Formula; Space group; Case; Functional; Result; measured
Cd1 Na1 Rb1 Se2; I-4m2; -; SevenNet-0+D3(BJ) (machine-learned potential); ΔE_f -0.97 eV/atom; -
In1 Lu1 Mg1 Sc1; F-43m; -; PET-OMAD-S (machine-learned potential); lowest zone-center optical phonon frequency (negative if imaginary) 118.7 cm-1; -
Al2Te5; Cmc21; +1% biaxial strain in the (001) plane; rVV10; calculated energy gap 0.95 eV; -
Mo2 S2 Se4 Ta1; P3m1; -; rVV10; "average DOS within approximately ±0.2 eV of the Fermi level 0.526 states/eV per atom; Voigt–Reuss–Hill shear modulus 27.75 GPa; Hill-averaged Young's modulus 69.43 GPa; elastic stiffness constant C11 139.1 GPa; elastic stiffness constant C12 15.73 GPa; elastic stiffness constant C13 25.00 GPa"; -
hexagonal Ni3Sn; -; -; MACE-MPA-0 (machine-learned potential); mean atomic volume 12.9 Å^3/atom; volume = 12.89 Å³/atom (diffraction)
Cs1 F5 Sr2; I4/mmm; -; PET-MAD-S 1.6 (machine-learned potential); mean atomic volume 19.9 Å^3/atom; -
CaLaIr; P3m1; -; GGA-PBEsol; "elastic stiffness constant C13 18.16 GPa; elastic stiffness constant C33 31.12 GPa; elastic stiffness constant C44 7.58 GPa; direction-averaged ω_p 1.893 eV; Drude plasma frequency for light polarized along c 2.021 eV; directionally averaged resistivity–mean free path product 50.44 10⁻¹⁶ Ω m²"; -
F1 H2 K3; Immm; at 1.5 gigapascals; r²SCAN; mean atomic volume 19.6 Å^3/atom; -